Calculated properties

With PET-OMat-S+D3(BJ) (machine-learned potential), we obtain for Al3PAs2 in P3m1 (+2% biaxial strain in the (10-10) plane) an isotropic average of the lattice thermal conductivity tensor at 300 K of 47.48 W/mK, a lattice thermal conductivity perpendicular to the c axis at 300 K of 52.74 W/mK, a c-axis lattice thermal conductivity at 300 K of 36.96 W/mK and a κl,avg (300 K, no isotope scattering) of 47.48 W/mK.
With PET-MAD-S 1.6 (machine-learned potential), we obtain for alpha-quartz SiO2 in P3121, #152 an isotropic average of the lattice thermal conductivity tensor at 300 K of 6.390 W/mK, a lattice thermal conductivity perpendicular to the c axis at 300 K of 4.699 W/mK, a c-axis lattice thermal conductivity at 300 K of 9.773 W/mK and a κl,avg (300 K, no isotope scattering) of 6.404 W/mK. When SiO2 (P3121) is measured, the thermal conductivity is 8.8 W/(m K) (quartz, 283 K), the thermal conductivity is 0.0621 W/(cm K) (α-quartz, single crystal, in the basal plane, 300 K) and the thermal conductivity is 10.4 W/(m K) (along c, 300 K, TPRC recommended value from measurements).
With PET-OMAD-S (machine-learned potential), we obtain for cubic BaF2 in Fm-3m (at 10 GPa) an isotropic average of the lattice thermal conductivity tensor at 300 K of 19.36 W/mK and a κl,avg (300 K, no isotope scattering) of 19.53 W/mK. Experimentally, BaF2 (Fm-3m) at ambient pressure has a thermal conductivity of 11.3 W/(m K) (single crystal, 303 K).
Calculations on AlB2N3 in I-4m2, #119 (-1% (100) biaxial strain) with PET-OMat-S (machine-learned potential) yield an isotropic average of the lattice thermal conductivity tensor at 300 K of 181.8 W/mK, a lattice thermal conductivity perpendicular to the c axis at 300 K of 210.7 W/mK and a κl,avg (300 K, no isotope scattering) of 194.9 W/mK.
Calculations on cubic BAs with PBEsol yield an isotropic average of the lattice thermal conductivity tensor at 300 K of 1203 W/mK and a κl,avg (300 K, no isotope scattering) of 1378 W/mK. Experiment gives it a thermal conductivity of 11.4 W/(cm K) (zincblende).
Calculations on layered α-LiAlO2 with PET-OMat-S (machine-learned potential) yield an isotropic average of the lattice thermal conductivity tensor at 300 K of 18.11 W/mK and a κl,avg (300 K, no isotope scattering) of 18.53 W/mK. In experiments on LiAlO2 (P41212), the thermal conductivity is 13.5 W/(m K) (300 K, experimental value quoted from Ortiz et al.).
With PET-OMat-S (machine-learned potential), we obtain for BaMg2Sb2 in P-3m1, #164 (at 1.5 gigapascals) an isotropic average of the lattice thermal conductivity tensor at 300 K of 5.808 W/mK, a lattice thermal conductivity perpendicular to the c axis at 300 K of 5.722 W/mK, a c-axis lattice thermal conductivity at 300 K of 5.979 W/mK and a κl,avg (300 K, no isotope scattering) of 5.905 W/mK.
With PET-OMat-S (machine-learned potential), we obtain for K4BeAs2 in R-3m, #166 an isotropic average of the lattice thermal conductivity tensor at 300 K of 0.967 W/mK, a lattice thermal conductivity perpendicular to the c axis at 300 K of 0.996 W/mK, a c-axis lattice thermal conductivity at 300 K of 0.909 W/mK and a κl,avg (300 K, no isotope scattering) of 0.968 W/mK.
Calculations on AlBP2 in P-4m2, #115 (at 10 gigapascals) with PET-OMAD-S (machine-learned potential) yield an isotropic average of the lattice thermal conductivity tensor at 300 K of 90.70 W/mK, a lattice thermal conductivity perpendicular to the c axis at 300 K of 101.2 W/mK, a c-axis lattice thermal conductivity at 300 K of 69.75 W/mK and a κl,avg (300 K, no isotope scattering) of 91.80 W/mK.
Calculations on CdAs2O6 in P-31m (+1.5% uniaxial strain along [0001]) with PET-OMAD-S (machine-learned potential) yield an isotropic average of the lattice thermal conductivity tensor at 300 K of 8.697 W/mK, a lattice thermal conductivity perpendicular to the c axis at 300 K of 10.79 W/mK, a c-axis lattice thermal conductivity at 300 K of 4.523 W/mK and a κl,avg (300 K, no isotope scattering) of 8.796 W/mK.
Calculations on BAlN2 in R3m, #160 with PET-OMat-S+D3(BJ) (machine-learned potential) yield an isotropic average of the lattice thermal conductivity tensor at 300 K of 32.64 W/mK, a lattice thermal conductivity perpendicular to the c axis at 300 K of 26.79 W/mK, a c-axis lattice thermal conductivity at 300 K of 44.35 W/mK and a κl,avg (300 K, no isotope scattering) of 33.02 W/mK.
With PET-MAD-S 1.6 (machine-learned potential), we obtain for 2H-SiC in P63mc, #186 (+1.2% axial strain in the [0001] direction) an isotropic average of the lattice thermal conductivity tensor at 300 K of 430.2 W/mK, a lattice thermal conductivity perpendicular to the c axis at 300 K of 448.7 W/mK, a c-axis lattice thermal conductivity at 300 K of 393.1 W/mK and a κl,avg (300 K, no isotope scattering) of 471.9 W/mK. Experiment gives SiC (4H, P63mc) a thermal conductivity of 4.9 W/(cm K), or 490 W/(m K) (very high purity, lightly n-type). Experiment gives unstrained SiC (4H, P63mc) a thermal conductivity of 345 W/(m K) (single crystal, along c, 300 K, semi-insulating). Experiment gives unstrained SiC (6H, P63mc) a thermal conductivity of 4.9 W/(cm K) (in the basal plane, 298 K).